## Ni4 Si1 U1 (Cmmm, #65)
DFT (r2SCAN) results
cell volume per atom: 13.3 Å^3/atom

## Li1 S2 Y1 (R-3m, #166)
r2SCAN+rVV10 results
heat of formation: -2.14 eV per atom

## Cs1 K1 Na1 Sb1 (P-3m1, #164)
HSEsol results
calculated band gap: 1.02 eV

## B2 C2 Sr1 (P4/mbm, #127)
DFT (r2SCAN) results
net spin moment: 0.00 μ_B/atom

## LuPtIn (Pnma)
DFT (r2SCAN) results
mass per unit volume: 12.81 g/cm^3
decomposition energy (negative if stable): 27 meV atom⁻¹
cohesive energy per atom: 5.19 eV per atom
density of states at the Fermi level: 0.44 per eV per atom

## Mg2 N5 Nb1 Ti2 (I41/a, #88)
DFT (r2SCAN) results
cell volume per atom: 9.8 Å^3/atom

## MnCoP (P4/nmm)
r2SCAN+rVV10 results
heat of formation: -0.62 eV per atom

## stannite-type CZSiS
the RPA on the volume (on PBEsol's orbitals) results
V_0 (RPA): 18.04 Å^3/atom
experimental value: Cu2ZnSiS4 (Pmn21): volume 18.26 Å³/atom (296 K, diffraction)

## Cs2Ag2HfTe4 (P42/mcm)
DFT-PBE results
net spin moment: 0.00 μ_B/atom

## defect chalcopyrite CdIn2Te4 (I-4)
HSE06+D3 results
cell volume per atom: 33.5 Å^3/atom
experimental value: volume 34.10 Å³/atom (diffraction)

## N3 O6 Sr1 Tl1 (Cm, #8)
DFT (r2SCAN) results
cell volume per atom: 16.5 Å^3/atom

## In1 La1 Se5 Sr1 Zn1 (Cmc21, #36)
r2SCAN+rVV10 results
heat of formation: -1.54 eV per atom